{"formula": "La2PtSe", "sg": "P4/mmm", "xc": "HSE06", "N(E) within ~0.2 eV of EF [states/eV per atom]": 0.797, "average band velocity magnitude at EF [10⁵ m/s]": 4.734}
{"formula": "monoclinic Na2SnZrS4", "sg": "P2/m, no. 10", "xc": "r²SCAN", "theoretical VBM–CBM gap [eV]": 0.00}
{"formula": "Ag2CuSn", "sg": "P4/mmm", "xc": "HSE06", "theoretical VBM–CBM gap [eV]": 0.00}
{"formula": "monoclinic In2PAs", "sg": "P21/m, no. 11", "xc": "GAM", "B0 [GPa]": 39}
{"formula": "orthorhombic Cs2PbBrCl2I", "sg": "Imm2, no. 44", "xc": "HSE06", "remark": "doubtful: it includes the strain energy of another functional's geometry", "enthalpy of mixing ΔH_mix from the I4mm end members Cs2PbBr3I and Cs2PbCl3I [meV atom⁻¹]": 6.955}
{"formula": "monoclinic Ga2Al2As3Sb", "sg": "C2, no. 5", "case": "-1% biaxial strain in the (001) plane", "xc": "HISS", "theoretical VBM–CBM gap [eV]": 1.86}
{"formula": "hexagonal BN", "case": "-0.75% uniaxial strain along [1-100]", "xc": "G0W0+BSE", "binding energy Eb of the lowest-energy direct exciton [eV]": 0.850, "photon energy of the first optically allowed exciton resonance [eV]": 5.795, "refractive index n at 589 nm with electron-hole interaction": 2.106, "experimental value": "unstrained BN (3-coordinated, P63/mmc): refractive index = 1.952 (at 589 nm, mean over crystal directions); unstrained BN (hBN, P63/mmc): exciton binding energy = 149 meV (single crystal, optical absorption and cathodoluminescence)"}
{"formula": "CdHgSeTe", "sg": "P-6m2", "xc": "optB88-vdW", "E_form [eV atom⁻¹]": -0.18}
{"formula": "triclinic Po3SeS5", "sg": "P1, no. 1", "xc": "r2SCAN+D3(BJ)", "E_form [eV atom⁻¹]": -0.07}
{"formula": "Sc3Se2S2", "sg": "C2/m", "case": "+3% biaxial strain in the (001) plane", "xc": "r²SCAN", "lattice parameter a [angstrom]": 12.71, "lattice parameter b [angstrom]": 3.834, "unit cell dimension c [angstrom]": 6.482, "mass per unit volume [g/cm³]": 3.801, "average nearest-neighbor distance [angstrom]": 2.641, "shortest S–neighbor distance in the first coordination shell [angstrom]": 2.620}
{"formula": "cubic NbFeCoSi", "sg": "F-43m, no. 216", "xc": "BEEF-vdW", "lowest zone-center optical phonon frequency (negative if imaginary) [cm^-1]": 208.7}
{"formula": "In3Al2P2Sb3", "sg": "R3m", "xc": "r2SCAN+SOC", "remark": "doubtful: it includes the strain energy of another functional's geometry", "E_form [eV atom⁻¹]": -0.26}
{"formula": "tetragonal In2SnPb", "sg": "I-4m2, no. 119", "case": "-1% uniaxial strain along [010]", "xc": "GGA-PBEsol", "N(E) within ~0.2 eV of EF [states/eV per atom]": 0.532}
{"formula": "cubic Cs2SrCdCl6", "sg": "Fm-3m, no. 225", "xc": "GGA-PBEsol", "Poisson's ratio (Hill)": 0.320, "longitudinal sound speed in the polycrystalline material [km/s]": 3.505, "S-wave velocity of the polycrystalline material [km/s]": 1.803, "Debye temperature ΘD from the average sound velocity [K]": 190.5}
{"formula": "tetragonal LaCrO4", "sg": "I41/a, no. 88", "xc": "r²SCAN", "B0 [GPa]": 135}
{"formula": "monoclinic Pd10ZnAg", "sg": "C2/m, no. 12", "xc": "r2SCAN+SOC", "remark": "doubtful: it includes the strain energy of another functional's geometry", "E_form [eV atom⁻¹]": -0.13}
{"formula": "monoclinic Ca3Fe2CuO6", "sg": "C2/m, no. 12", "xc": "PET-OMat-S (machine-learned potential)", "B0 [GPa]": 96}
{"formula": "rhombohedral MgCd2ZnSe4", "sg": "R3m, no. 160", "xc": "HSE06", "theoretical VBM–CBM gap [eV]": 1.83}
{"formula": "tetragonal Ti3Mo", "sg": "P4/nmm, no. 129", "xc": "LDA", "remark": "doubtful", "N(E) within ~0.2 eV of EF [states/eV per atom]": 1.770}
{"formula": "monoclinic TaNbSi3As", "sg": "Cm, no. 8", "xc": "r²SCAN", "lowest zone-center optical phonon frequency (negative if imaginary) [cm^-1]": 96.04}
{"formula": "tetragonal BaSe3", "sg": "P-421m, no. 113", "case": "+3.6% uniaxial strain along [100]", "xc": "r²SCAN", "lowest zone-center optical phonon frequency (negative if imaginary) [cm^-1]": 54.05, "direction-averaged lattice contribution to the thermal conductivity at 300 K [W/(m K)]": 0.892, "κ_lat ⊥ c at 300 K [W/(m K)]": 0.905, "lattice thermal conductivity in the c direction at 300 K [W/(m K)]": 0.865, "mean phonon thermal conductivity κph at 300 K, excluding phonon-isotope scattering [W/(m K)]": 0.895, "experimental value": "unstrained BaSe3 (P-421m): thermal conductivity = 1.07 W/(m K) (polycrystal, 295 K, total thermal conductivity of a semiconductor)"}
{"formula": "orthorhombic Ta2WMoC4", "sg": "Pmm2, no. 25", "xc": "r²SCAN", "V/N [Å^3/atom]": 10.9}
{"formula": "Sc2InAlN4", "sg": "C2/m", "xc": "GGA-PBEsol", "E_form [eV atom⁻¹]": -1.26}
{"formula": "hexagonal WB4", "sg": "P63/mmc, no. 194", "xc": "TM", "V/N [Å^3/atom]": 8.2}